Formula & Symmetry & Case & Method & Remark & Mean electron effective mass [m_e] & measured \\
\hline
cubic Pb$_2$ScTaO$_6$ & - & - & DFT (r2SCAN) & - & 0.29 & - \\
YSc$_4$AlN$_6$ & P3m1 & - & DFT (r2SCAN) & - & 0.28 & - \\
ordered Pb$_2$CdO$_2$Br$_{0.5}$Cl$_{1.5}$ & P1 & ε$_{biax}$ = +1.5% in the (010) plane & r²SCAN+rVV10+SOC & - & 0.52 & - \\
BiGaCl6 & R-3 & - & DFT (r2SCAN) & - & 0.87 & - \\
Ag$_2$ZnSiSSe$_3$ & Cm & ε$_{biax}$ = -2.4% in the (001) plane & DFT-PBEsol & - & 0.13 & - \\
HfZrSiO$_6$ & I4mm & - & DFT (r2SCAN) & - & 0.30 & - \\
ordered W$_{0.75}$Mo$_{0.25}$S$_2$ & Imm2 & (010) plane strained biaxially by -3%, remaining dimensions unchanged & DFT (LDA) & doubtful & 0.46 & - \\
GaAlSTeSe & P1 & ε$_{biax}$ = -1.5% in the (100) plane & rSCAN & - & 0.32 & - \\
Bi2O2Se & I4/mmm & - & hybrid DFT (HSE06) & - & 0.19 & electron mass = 0.13 m_e (in the basal plane, Shubnikov-de Haas oscillations) \\
RaP$_2$O$_6$ & P$\bar{3}$1m & - & DFT-PBEsol & - & 0.48 & - \\
LiVSe$_2$ & R3m & ε$_{biax}$ = +1.5% in the (0001) plane & DFT-PBEsol & - & 1.03 & - \\
LaCuF$_6$ & R$\bar{3}$ & - & DFT-PBEsol & doubtful & 1.87 & - \\